Computed values

Measurements on Pt4BaGe12 (Im-3) find a Debye temperature of 247 K (polycrystal, calorimetric, T^3 term of the normal-state heat capacity below 6 K). According to PBE, from the elastic constants, skutterudite Pt4BaGe12 has a compressional wave speed in the polycrystal of 3.62 km/s, a polycrystalline shear wave velocity v_s of 1.27 km/s and an elastic Debye temperature of 150 K.
At the r2SCAN+U, from the elastic constants level, delafossite CoCuO2 shows a compressional wave speed in the polycrystal of 6.89 km/s, a polycrystalline shear wave velocity v_s of 3.48 km/s and an elastic Debye temperature of 528 K.
According to r2SCAN+rVV10, from the elastic constants, Ti2CF2 MXene has a compressional wave speed in the polycrystal of 6.04 km/s, a polycrystalline shear wave velocity v_s of 3.52 km/s and an elastic Debye temperature of 487 K.
According to r2SCAN+rVV10, from the elastic constants, Cs3SbTe3 (R3m, rhombohedral) has a compressional wave speed in the polycrystal of 2.23 km/s, a polycrystalline shear wave velocity v_s of 1.26 km/s and an elastic Debye temperature of 116 K.
At the r2SCAN+rVV10, from the elastic constants level, Cd2CaSb2 (P-3m1, trigonal) shows a compressional wave speed in the polycrystal of 3.61 km/s, a polycrystalline shear wave velocity v_s of 1.98 km/s and an elastic Debye temperature of 214 K.
According to r2SCAN, from the elastic constants, VCu2LiS4 (Fmm2, orthorhombic) has a compressional wave speed in the polycrystal of 3.88 km/s, a polycrystalline shear wave velocity v_s of 2.15 km/s and an elastic Debye temperature of 234 K.
At the r2SCAN+rVV10, from the elastic constants level, TlNaB2S6 (P1, triclinic) shows a compressional wave speed in the polycrystal of 3.63 km/s, a polycrystalline shear wave velocity v_s of 1.93 km/s and an elastic Debye temperature of 220 K.
According to r2SCAN, from the elastic constants, K2Al2Sb2O7 (R-3m) has a compressional wave speed in the polycrystal of 4.78 km/s, a polycrystalline shear wave velocity v_s of 2.53 km/s and an elastic Debye temperature of 297 K.
According to r2SCAN+rVV10, from the elastic constants, Mg3ZrHg5 (I4mm) has a compressional wave speed in the polycrystal of 3.09 km/s, a polycrystalline shear wave velocity v_s of 1.46 km/s and an elastic Debye temperature of 178 K.
At the r2SCAN, from the elastic constants level, ScBiO4 (Cmmm, orthorhombic) shows a compressional wave speed in the polycrystal of 6.31 km/s, a polycrystalline shear wave velocity v_s of 3.41 km/s and an elastic Debye temperature of 469 K.
According to r2SCAN, from the elastic constants, Al2BaS4 (I422, tetragonal) has a compressional wave speed in the polycrystal of 4.68 km/s, a polycrystalline shear wave velocity v_s of 2.70 km/s and an elastic Debye temperature of 297 K.
At the r2SCAN, from the elastic constants level, Au2PdO4 (Cmmm, orthorhombic) shows a compressional wave speed in the polycrystal of 3.45 km/s, a polycrystalline shear wave velocity v_s of 1.75 km/s and an elastic Debye temperature of 209 K.